First-principles data

Compound; Symmetry; System; Method; V/N [Å³ per atom]; observed
monoclinic SnHfZr2Te8; P2/m, No. 10; -; DFT-PBE; 33.5; -
rhombohedral NbTe2; R3m, No. 160; -; r2SCAN+rVV10; 27.2; NbTe2 (C2/m): volume = 26.20 Å³/atom (diffraction)
orthorhombic Al3TaTi2; Pmmm, No. 47; +1% biaxial strain parallel to (100); SevenNet-0 (machine-learned potential); 16.5; -
HfZrO4; P-4m2; +1.2% biaxial strain in the (001) plane; DFT-PBE; 11.7; -
Al5P3As2; R3m; +3% biaxial strain in the (0001) plane; DFT-PBEsol; 22.4; -
α-NiS; -; -1.2% biaxial strain parallel to (0001); DFT (r2SCAN); 13.0; unstrained NiS (P63/mmc): volume = 13.60 Å³/atom (diffraction)
rhombohedral ordered Sn0.3Si0.7; R3m, No. 160; +1.5% biaxial strain parallel to (0001); MACE-MPA-0 (machine-learned potential); 25.1; -
LiCuS; P63/mmc; +1% biaxial strain in the (0001) plane; DFT-PBE; 15.3; -
orthorhombic SnIn3Cu2; Amm2, No. 38; -; PET-OMat-S (machine-learned potential); 21.5; -
tetragonal SnHf3O8; I-42m, No. 121; -; DFT-PBE; 11.4; -
Ge2ZrSiO6; P4/mmm; -; DFT (r2SCAN); 11.8; -
rhombohedral Hf7CN6; R-3m, No. 166; -1% biaxial strain parallel to (0001); DFT (r2SCAN); 11.5; -
monoclinic GeC5Si2; Cm, No. 8; uniaxial strain ε = -1% along [100]; DFT (r2SCAN); 9.4; -
Ba3Mn2O8; R-3m; -; PET-OMat-S (machine-learned potential); 16.3; volume = 15.53 Å³/atom (295 K, diffraction)
orthorhombic Ti2N2O; Cmc2_1, No. 36; -; MACE-MPA-0 (machine-learned potential); 16.9; -
Mg4MnO5; R-3m; -1.6% uniaxial strain along [0001]; rigid-ion Morse (force field); 9.7; -
hexagonal WC; P-6m2; -1.5% biaxial strain in the (0001) plane; PET-OMat-S (machine-learned potential); 10.3; unstrained WC (P-6m2): volume = 10.38 Å³/atom (300 K, diffraction)
hexagonal Pt6Ge2Si; P-6, No. 174; -0.8% biaxial strain parallel to (11-20); MACE-MPA-0 (machine-learned potential); 15.5; -
Hf2Zr2VN5; R-3m; -; DFT-PBEsol; 11.0; -
HfTi3N4; Cmmm; +1% biaxial strain in the (100) plane; DFT (r2SCAN); 10.2; -
orthorhombic ordered Sn0.25Si0.25Ge0.5; Pmm2, No. 25; -; DFT-PBEsol; 24.9; -
Na3SbS4; I-43m; -; MACE-MPA-0+D3(BJ) (machine-learned potential); 22.2; Na3SbS4 (P-421c): volume = 23.39 Å³/atom (diffraction)
tetragonal Hf2LaKO6; P4/mmm, No. 123; pressure: 3 GPa; PW91; 13.9; -
monoclinic NbLaBa2O6; C2/m, No. 12; -2.4% biaxial strain parallel to (001); PET-OMAD-S (machine-learned potential); 15.7; unstrained NbLaBa2O6 (C2/m): volume = 15.61 Å³/atom (300 K, diffraction)